DFT results

SevenNet-l3i5 (machine-learned potential) gives MnP-type IrSi (Pnma, #62) a volume of 14.3 Å³/atom. As measured, it has a volume of 13.99 Å³/atom (diffraction).